First-principles data

| formula | space group | system | method | result | expt. |
|---|---|---|---|---|---|
| C4Br4S3 | P-1 | at 1 GPa | HSE06+D3 | computed minimum direct band gap 2.646 eV | - |
| delafossite ScCuO$_2$ | R$\bar{3}$m, No. 166 | +3% isotropic strain within the (0001) plane | HSE06 hybrid DFT | computed minimum direct band gap 3.704 eV; energy relative to the unstrained structure 15.82 meV per atom; average in-plane stress (σ$_{xx}$ + σ$_{yy}$)/2 (tensile > 0) 6.714 GPa | unstrained ScCuO2 (3-layer polytype, R-3m): optical gap 3.88 eV (powder, UV-vis absorption spectra) |
| KSrCO$_3$F | P$\bar{6}$m2, No. 187 | - | DFT (PBEsol) | computed minimum direct band gap 4.161 eV | optical gap 6.36 eV (single crystal, UV transmission cut-off wavelength) |
| NaLaTi$_2$O$_6$ | P4/mmm, No. 123 | with the lattice vectors of NaLaZr$_2$O$_6$ | HSE06 hybrid DFT | computed minimum direct band gap 3.160 eV | - |